Simulation summary

r2SCAN with independent particles and r2SCAN's gap predicts that Cd2SrO3 (space group No. 160) has an electronic permittivity by independent particles of 5.00 and a spread of the onset of absorption between polarisations of 0.23 eV. r2SCAN gives LiTiO(BO3) (space group Pnma) a density of 3.23 g/cm³ and a cohesive energy of 6.24 eV/atom. r2SCAN gives RhLaSi (space group No. 129) a density of 6.77 g/cm³, an energy above competing phases of 51 meV/atom, a cohesive energy of 5.68 eV/atom and a states at Fermi level of 0.16 per eV per atom. r2SCAN predicts that double perovskite WMgCa2O6 has a calculated band gap of 3.83 eV. isotropic Eliashberg theory in PBEsol gives Heusler InAg2Y a superconducting temperature by isotropic Eliashberg theory of 0.1 K. r2SCAN gives SrLuS2 (space group R-3m) a volume of 22.7 Å³ per atom. r2SCAN gives B20 RhSi (space group No. 198) a magnetic moment of 0.00 μB per atom. r2SCAN gives GaCo3NbHf (space group No. 160) a magnetic moment of 0.94 μB per atom. HSE06 gives BaHI (space group No. 129) a calculated least direct gap of 3.58 eV. r2SCAN gives Sn4Hg6Na3F23 (space group No. 1) a formation energy of -2.33 eV per atom. PBE, for the best-conducting or the mean polarisation gives Au2Ac (space group No. 191) (wavelength: 633, thickness: 10) an energy of the lowest plasmon for the best-conducting or the mean polarisation of 2.81 eV. phonons alone in PBEsol, at 300 K gives Zr2B2S (space group R-3m) a mean free path of electrons at 300 K of 10.0 nm. r2SCAN+rVV10 gives Zr3HfOBr4 (space group No. 160) a magnetic moment of 0.00 μB per atom. PBEsol predicts that ZrCoAl5 (space group P4/mmm) has a magnetic moment of 0.00 μB per atom. r2SCAN predicts that ZnNiLiSi (space group No. 216) has a magnetic moment of 0.00 μB per atom. PBEsol with the coupling to phonons predicts that Ag2Ba (space group No. 74) has a Sommerfeld coefficient γ of 2.79 mJ/(mol K²). a calculation of effective masses (r2SCAN on HSE06's structure, without spin-orbit coupling) gives chalcopyrite AlLiTe2 a mean hole mass in r2SCAN of 0.76 mₑ, a density-of-states mass of the electrons of 0.47 mₑ, an electron mass in the lightest direction of 0.39 mₑ, an electron mass in the heaviest direction of 0.48 mₑ, an electrons' distance to the next band at their edge of 0.41 eV and a density-of-states mass of the holes of 0.78 mₑ. r2SCAN+rVV10 gives Sr5Mg10Al2N12 (space group Amm2) (no spin) a formation energy of -0.95 eV per atom. r2SCAN predicts that Ti3LaBaKO9 (space group No. 8) has a magnetic moment of 0.00 μB per atom. PBEsol gives Sn2AuLi2 (space group No. 141) a phonon-limited resistivity at 300 K along the best direction of 15.65 μΩ cm, a ratio of the highest to the lowest resistivity by direction of 1.41, a phonon-limited resistivity at 77 K by Ziman's formula of 3.10 μΩ cm, a rise of the phonon-limited resistivity with temperature at 300 K of 0.36 % per K, a Drude lifetime of the electrons at 300 K of 12.1 fs and a plasma energy in PBEsol of 4.82 eV. r2SCAN predicts that Zn4Y3CsTe2 (space group No. 166) has a magnetic moment of 0.00 μB per atom. r2SCAN predicts that Pt2IrB3 (space group No. 164) has a volume of 11.3 Å³ per atom. HSE06 predicts that Zn4SI6 (space group No. 146) has a calculated least direct gap of 3.47 eV and a calculated band gap with spin-orbit coupling of 3.12 eV. Experimentally, Bi2O3 (P21/c) has a formation enthalpy of -577 kJ/mol (298 K). r2SCAN predicts that Bi2O3 (space group R32) has a formation energy of -1.10 eV per atom. r2SCAN gives CuLi3O2 (space group No. 72) a static dielectric constant of 9.3. a calculation of effective masses (r2SCAN on HSE06+D3's structure, without spin-orbit coupling) gives InBr (space group No. 198) an electron mass in the lightest direction of 0.75 mₑ, an electron mass in the heaviest direction of 0.75 mₑ, a density-of-states mass of the electrons of 3.96 mₑ, an electrons' distance to the next band at their edge of 0.00 eV, an electrons' least distance to the next band, among the states near their edge of 0.00 eV and a mean hole mass of 0.84 mₑ. r2SCAN gives SrGe2B2O8 (space group No. 62) a density of 4.13 g/cm³, an energy above competing phases of 6 meV/atom and a cohesive energy of 5.85 eV/atom. r2SCAN gives NiSc3C4 (space group No. 71) a volume of 11.1 Å³ per atom. r2SCAN gives NbAgK2O4 (space group No. 38) a hydrostatic piezoelectric coefficient of 31.1 pC/N, a least principal strain coefficient in a field along the polar axis of -3.8 pC/N, a largest piezoelectric shear coefficient of 326.4 pC/N and a largest coupling of a shear thickness vibration of 80.0 %. r2SCAN predicts that AuNaRb (space group No. 62) has a volume of 33.2 Å³ per atom. r2SCAN+rVV10 gives CaBrCl (space group No. 29) a density of 2.91 g/cm³, an energy above competing phases of 11 meV/atom and a cohesive energy of 4.21 eV/atom. Measurements on KNO3 (R3m) find a volume of 15.53 Å³/atom (298 K, diffraction). r2SCAN predicts that KNO3 (space group No. 12) has a volume of 15.6 Å³ per atom.